Computed values

## Ni2Pd4Ag in I4/mmm, (105) surface
DFT-r2SCAN results
surface formation energy: 1.5 J m-2

## BaMnSc₂S₅ in Pnnm
DFT-r2SCAN results
theoretical density: 3.64 g cm⁻³
ΔE vs. competing phases: 12 meV per atom
cohesive energy: 5.16 eV per atom

## VCu3P2 in P4/nmm
r²SCAN+rVV10 results
magnetic moment: 0.0 μ_B/atom

## ZnFeO₂ in P4̄m2
r²SCAN+U results
ΔHf: -1.5 eV per atom

## NiSi in P6/mmm
DFT-r2SCAN results
volume per atom: 13 A^3/atom
measured: NiSi (Pnma): volume 12.15 Å³/atom (diffraction)

## CsMoN₂ in Fd3̄m
DFT-r2SCAN results
magnetic moment: 0.0 μ_B/atom

## ZrRuP2 in Pnma
r²SCAN+rVV10 results
theoretical density: 6.14 g cm⁻³
ΔE vs. competing phases: 254 meV per atom
cohesive energy: 5.81 eV per atom
density of states at the Fermi level: 0.16 per eV per atom

## SiN2 in Pa-3
DFT-r2SCAN results
bulk modulus K: 351 GPa
measured: bulk modulus 354 GPa